C6H12O4·H2O (C2): calculated and measured properties

Volume. Calculations give 7.664 Å³/atom with rVV10, 7.453 Å³/atom with PET-OMat-S+D3(BJ) (machine-learned potential), 7.45 Å³/atom with r2SCAN+rVV10 and 7.66 Å³/atom with HSE06+D3(BJ). Measurements give 7.92 Å³/atom (296 K, diffraction).